{"compound": "hcp Zn", "space_group": "P63/mmc", "system": "started as hcp", "method": "HISS", "volume [A^3/atom]": 14.9, "experiment": "volume = 15.21 Å³/atom (diffraction)"}
{"compound": "Ag-Co-Al compound Ag3CoAl4", "space_group": "P4/mmm", "method": "DFT (r2SCAN)", "volume [A^3/atom]": 15.0}